Computed values

FeB-type MnB (No. 62) was studied in HSE06 hybrid DFT (remark: doubtful), where its cell volume per atom equals 9 Å^3/atom. As measured, MnB (Pnma) has a volume of 8.59 Å³/atom (300 K, diffraction).
Within SevenNet-0 (machine-learned potential), LaIrCo2 (C2/m) is found to have a cell volume per atom of 18 Å^3/atom.
Fr2LuAgBr6 (Fm-3m) was studied in DFT (PBEsol), where its cell volume per atom equals 34 Å^3/atom.
Ca2Au2AsP (No. 8) was studied in DFT-LDA, where its cell volume per atom equals 21 Å^3/atom.